Co$_{3}$Pd$_{3}$FeMn in P2/m, monoclinic, +4.5% biaxial strain parallel to (010) by AM05 → calculated band gap E$_{g}$ 0.00 eV
MnCl$_{2}$ in C2/m, monoclinic, (001) biaxial strain, ε$_{∥}$ = -3%, ε$_{⊥}$ = 0 by DFT-PBEsol → total magnetic moment per atom 0.00 μB/atom
InAuSSe in P3m1, trigonal by DFT (LDA) → average v$_{F}$ 3.919 10⁵ m/s
CdSnO3 in R32, -3% biaxial strain in the (11-20) plane by DFT-PBE → calculated lowest direct band-gap energy E$_{dir}$ 0.663 eV; vs experimental value: unstrained CdSnO3 (Pnma): band gap 3.0 eV (powder)
FeCo4 in I4/mmm, -2% uniaxial strain along [100] by MEAM (force field) → strain energy 3.359 meV/atom, uniaxial normal stress (compression negative) -4.710 GPa
GeSi$_{5}$C$_{6}$ in Cm, monoclinic, in the PbSi$_{5}$C$_{6}$ lattice by DFT-PBE → conduction-band effective mass 0.31 m_e
ZnGa4 in Ccce by PET-OMat-S (machine-learned potential) → atomic volume 19.1 Å3/atom
Sc$_{2}$BaSi$_{2}$ in P4mm, tetragonal by DFT-PBE → atomic volume 33.7 Å3/atom